Computed values

Pu2C3-type Lu2C3 was studied in r2SCAN, where its formation energy from the elements equals -0.37 eV per atom.
CsNaSiO3 (Fmmm) was studied in r2SCAN, where its atomic volume equals 17.9 Å3/atom.
Within PBEsol, Zr5Bi3O (P6_3/mcm, No. 193) is found to have a formation energy from the elements of -0.89 eV per atom.
PaSi2 (I41/amd) (no spin) was studied in r2SCAN, where its calculated band-gap energy equals 0.00 eV.
Within r2SCAN+rVV10, KTaN2 (I-42d, No. 122) is found to have a net magnetic moment μ of 0.00 Bohr magnetons per atom.
TlPdF3 (Pm-3m) was studied in r2SCAN, where its net magnetic moment μ equals 0.40 Bohr magnetons per atom.
Li2ThSe3 (C2/m, No. 12) was studied in HSE06, where its calculated direct gap Eg^dir equals 2.72 eV.
Within r2SCAN, LaLuAl2O6 (Pmn2_1, No. 31) is found to have a shear modulus μ of 121 GPa and a tensile modulus of 304 GPa.
Experiment gives LaIrSi (P213) a volume of 21.47 Å³/atom (diffraction). Within PBE, LaIrSi (P4/nmm, No. 129) is found to have an atomic volume of 21.9 Å3/atom.
Within r2SCAN+U+rVV10, MnMo2O4 (I4_1/amd, No. 141) is found to have a formation energy from the elements of -1.99 eV per atom.
CdZn4Te5 (R3m) was studied in r2SCAN, where its atomic volume equals 29.8 Å3/atom.
LaPtP (P6_3/mmc, No. 194) was studied in HSE06, where its calculated band-gap energy equals 0.00 eV.
Within LDA, YRhGe (Pnma, No. 62) (compare: elements) is found to have a V0 (LDA) of 17.77 Å3/atom and an E_form calculated within the LDA of -1.047 eV per atom.
UPSe (P4/nmm, No. 129) was studied in PBE, where its calculated band-gap energy equals 0.00 eV.
Within r2SCAN, CaPtZn4Si2 (P4/mmm, No. 123) is found to have a density ρ of 6.52 g cm⁻³, an energy relative to the most stable decomposition products of 97 meV atom⁻¹, an atomization energy per atom of 3.25 eV per atom and a density of states at the Fermi level of 0.26 per eV per atom.
Within r2SCAN+rVV10, Ca5Se4I2 (R3m, No. 160) is found to have a formation energy from the elements of -2.18 eV per atom.
As measured, P3N5 (Imm2) has a volume of 9.25 Å³/atom (diffraction). Within r2SCAN, gamma-P3N5 (Imm2, No. 44) is found to have an atomic volume of 9.7 Å3/atom.
Within PBE, Eu3BiN (Pm-3m, No. 221) is found to have an atomic volume of 25.9 Å3/atom.
Cd2B2O5 (P-1, No. 2) was studied in HSE06, where its calculated direct gap Eg^dir equals 4.35 eV, its density ρ equals 5.10 g cm⁻³ and its energy relative to the most stable decomposition products equals -6 meV atom⁻¹.
Within HSE06, CsSb2F7 (C2/c, No. 15) is found to have a calculated band-gap energy of 5.65 eV.
PrMg4Pd2Pb (I4/mmm, No. 139) was studied in r2SCAN, where its density ρ equals 6.11 g cm⁻³ and its density of states at the Fermi level equals 0.424 per eV per atom.
Within r2SCAN+rVV10, Ti2N2BrF (P2_1/m, No. 11) is found to have a formation energy from the elements of -2.08 eV per atom.
scheelite-type CsTcO4 (I41/a) was studied in r2SCANh, where its net magnetic moment μ equals 0.00 Bohr magnetons per atom.
Within r2SCAN+rVV10, LaPd5Au2 (P4/mmm) is found to have a density ρ of 12.91 g cm⁻³, an energy relative to the most stable decomposition products of 50 meV atom⁻¹, an atomization energy per atom of 4.69 eV per atom and a density of states at the Fermi level of 0.44 per eV per atom.
Cs2Bi4S7 (C2/m, No. 12) was studied in r2SCAN+rVV10, where its net magnetic moment μ equals 0.00 Bohr magnetons per atom.
WC-type CrC was studied in r2SCAN, where its net magnetic moment μ equals 0.00 Bohr magnetons per atom.
Rb2CoPdF6 (Fm-3m, No. 225) was studied in r2SCAN+U, where its density ρ equals 5.01 g cm⁻³ and its energy relative to the most stable decomposition products equals 4 meV atom⁻¹.
Co11VO16 (R-3m, No. 166) was studied in r2SCAN+U, where its largest atom-resolved magnetic moment equals 2.46 Bohr magnetons, its magnetic polarization J equals 0.00 T and its magnetic energy difference ΔE = E_other − EFM (lowest-energy other order) equals -23 meV per magnetic atom.
As measured, NaBiO3 (R-3) has an optical gap of 2.6 eV (at an unstated temperature). Within HSE06, NaBiO3 (R3c, No. 161) is found to have a calculated band-gap energy of 1.40 eV.
Within r2SCAN, GdPtAs (P-6m2, No. 187) is found to have a formation energy from the elements of -1.35 eV per atom.
Within PBE, Zr2Os3Ir (P6_3/mmc, No. 194) is found to have a net magnetic moment μ of 0.00 Bohr magnetons per atom.
BeHCl (C2221) was studied in r2SCAN+rVV10, where its net magnetic moment μ equals 0.00 Bohr magnetons per atom.